DFT results

[MACE-MPA-0 (machine-learned potential)] GaAl2BN4 (P3m1): volume = 10 Å³/atom
[DFT (PBE)] SnPbGe2 (Pmn21), (001) plane strained biaxially by -3%: volume = 31 Å³/atom
[SCAN] Nb: volume = 18 Å³/atom; vs experiment: volume 18.07 Å³/atom (diffraction)
[PET-OMat-S (machine-learned potential)] HfMoN2 (P-6m2): volume = 13 Å³/atom
[DFT (PBEsol)] ferroelectric LiTaO3 (R3c), (0001) plane strained biaxially by -3%: volume = 10 Å³/atom; vs experiment: unstrained LiTaO3 (R3c): volume 10.57 Å³/atom (293 K, diffraction)
[AM05] HgTe (P3221), at 0.5 GPa: volume = 30 Å³/atom; vs experiment: HgTe (F-43m) at ambient pressure: volume 33.70 Å³/atom (diffraction)
[SevenNet-l3i5 (machine-learned potential)] BaSnF4 (R-3m): volume = 19 Å³/atom
[DFT (PBEsol)] ordered CdS0.8Se0.2 (R3m): volume = 26 Å³/atom
[r2SCAN meta-GGA] CaPd2Ge2 (I4/mmm), at 8 GPa: volume = 17 Å³/atom
[vdW-DF-cx] ordered MgSe0.25Te0.75 (P3m1): volume = 32 Å³/atom
[r2SCAN meta-GGA] TaN (P63/mmc), (0001) plane strained biaxially by -3%: volume = 10 Å³/atom; vs experiment: unstrained TaN (P63/mmc): volume 9.89 Å³/atom (diffraction)
[PBE+D3(BJ)] In2SeS (R3m): volume = 28 Å³/atom